Formula & Space group & Case & experiment & Method & Calculated minimum direct band gap [eV] \\
\hline
PbGe4Se2Te3 & Cm & - & - & HSE & 0.547 \\
hexagonal CsMgCl3 & - & - & band gap 8.5 eV & HSE06@PBE & 6.455 \\
hexagonal InS & P-6m2 & - & InS (β, orthorhombic): smallest direct gap 2.58 eV & HSE & 1.589 \\
monoclinic Pb3Hf2TiO9 & Pm & - & - & TPSS & 2.548 \\
orthorhombic GaN & Fmm2 & - & GaN (wurtzite, P63mc): band gap 3.4 eV (at Γ) & GW (G0W0@PBE) & 2.674 \\
rhombohedral InGaZnO4 & R3m & -0.8% biaxial strain parallel to (0001) & unstrained InGaZnO4 (R-3m): band gap 3.5 eV (single crystal) & HSEsol & 2.696 \\
orthorhombic ordered Ge0.5Si0.5O2 & Cmmm & - & - & HSE & 4.686 \\
hexagonal Li3Bi & P63/mmc & +2.4% [11-20] uniaxial strain & - & HSE06@PBE & 1.446 \\
monoclinic Sn5ZnO6 & Pm & - & - & r2SCAN+D3(BJ) & 1.934 \\
wurtzite BN & - & +2.4% strain along [1-100], no Poisson relaxation & BN (hexagonal layered, P63/mmc): smallest direct gap 6.36 eV (film, 300 K, photocurrent excitation spectroscopy) & GGA-PBEsol & 7.652 \\
MoTe2 & - & 2D sheet, +1.5% in-plane uniaxial strain perpendicular to the shortest lattice vector & - & HSE06@PBE & 1.646 \\
AlN & - & -1.2% [0001] uniaxial strain & unstrained AlN (P63mc): band gap 6.02 eV & HSE06@PBE & 5.526 \\
RbCl & Pm-3m & - & RbCl (rocksalt, Fm-3m): band gap 8.2 eV (80 K, direct, Γ15(3/2)-Γ1 interband threshold, optical absorption) & r²SCAN & 5.883 \\
cotunnite-type ZrO2 & - & - & ZrO2 (monoclinic, P21/c): smallest direct gap 5.3 eV (electron energy loss spectroscopy) & GGA-PBEsol & 2.839 \\
beta-Na3SbS4 & - & - & - & GW (G0W0@PBE) & 3.407 \\
Sb3InSe2Te4 & - & 2D sheet, +1.5% in-plane uniaxial strain perpendicular to the shortest lattice vector & - & HSE06@PBE & 1.366 \\
β-PbO & Pbcm & +4.5% [001]/[100] shear strain & unstrained PbO (P4/nmm): smallest direct gap 2.84 eV (300 K, optical absorption) & HSE06@PBE & 3.051 \\
tetragonal perovskite BaTiO3 & - & - & smallest direct gap 3.13 eV (tetragonal, single crystal, 298 K, from k^2 extrapolation, optical absorption edge) & HSE & 3.588 \\
Al5P4As & I-4 & - & - & LDA & 1.906 \\
TiSiC2 & R3m & +1.2% uniaxial strain along [0001] & - & GGA-PBEsol & 1.327 \\
rhombohedral ordered Mg0.4Zn0.6S & R3m & - & - & HSE06+D3(BJ)-ATM & 3.622 \\
CaZrO3 & P3m1 & +1% biaxial strain in the (0001) plane & - & GW (G0W0@PBE) & 5.406 \\
trigonal In3P2As & P3m1 & - & - & GW (G0W0@PBE) & 0.656 \\
BiSbTe3 & - & 2D sheet, isotropic in-plane strain of -0.75% & - & HSE06@PBE & 1.388 \\